First-principles data

Q: What does r²SCAN give for an AlCuNi(010) slab [Cm, No. 8] (6.8 Å thin film)?
A: The E_vac − EF is 4.41 eV.

Experiment gives CdTe (F-43m) an electron affinity of 4.28 eV.
Q: What does PBE give for a hexagonal cadmium(II) telluride(11-20) slab (9.3 Å thin film)?
A: The electron affinity χ is 3.86 eV.

Q: What does PBEsol give for a LaNi2P2(100) slab [I4/mmm, No. 139] (5.9 Å thin film) (remark: doubtful: this method may have relaxed the cell to another structure than the given one)?
A: The DOS within ~0.2 eV of EF is 0.717 states/eV per atom.

Task: estimate the WC result for Zn-site Li in rock-salt zinc monoxide (1 of 16 replaced) (remark: doubtful: it includes the strain energy of another functional's geometry).
Answer: substitution energy E_sub 0.00 eV